Crystal & Space group & System & Functional & Remark & Result & experiment \\
\hline
ordered Mg$_{0.5}$Zn$_{0.5}$O & C2/m & - & PBE+D3(BJ) & - & calculated band gap E$_{g}$ 2.06 eV & Mg0.5Zn0.5O (alloy, P63mc): band gap = 4.5 eV (film) \\
NbMoN2 & P-3m1 & at 15 GPa & PBEsol & - & calculated band gap E$_{g}$ 0.00 eV & - \\
VFeSb & F-43m & on the lattice of NbFeSb & SevenNet-l3i5 (machine-learned potential) & - & wavenumber of the lowest-lying optical phonon at the Brillouin zone centre (negative if imaginary) 138.0 1/cm & - \\
HfTaSi$_{2}$ & Pmm2 & at p = 2.5 GPa & PBEsol & - & DOS near E$_{F}$ (about ±0.4 eV) 0.447 states/eV per atom & - \\
ZrNb$_{5}$ & P2/m & - & ADP (force field) & - & wavenumber of the lowest-lying optical phonon at the Brillouin zone centre (negative if imaginary) 83.80 1/cm & - \\
Ba3ZnP2O & P4/mmm & - & PBE & - & effective mass of electrons 0.46 m_e & - \\
In5SbSe2Te7 & P3m1 & - & rVV10 & - & DOS near E$_{F}$ (about ±0.4 eV) 0.400 states/eV per atom & - \\
Fe$_{6}$PtPd & P4/mmm & - & PET-OMat-S (machine-learned potential) & without LO-TO splitting & top zone-centre optical mode 268 1/cm & - \\
VMnAlC & P3m1 & P3m1-type order, 17% pairs of dissimilar atoms & PBE & - & formation energy from the elements -0.36 eV/atom & - \\
YInTe$_{2}$Cl$_{2}$ & - & sheet, strained +2.4% along both in-plane axes & HSE06 & doubtful & EA 3.65 eV & - \\
YCuAl & P$\bar{6}$2m & - & LDA & doubtful: it includes the strain energy of another functional's geometry & formation energy from the elements -0.46 eV/atom & - \\
Hg$_{2}$Cd & I4/mmm & - & CHGNet 0.3.0 (machine-learned potential) & - & volume 25.8 Å^3/atom & - \\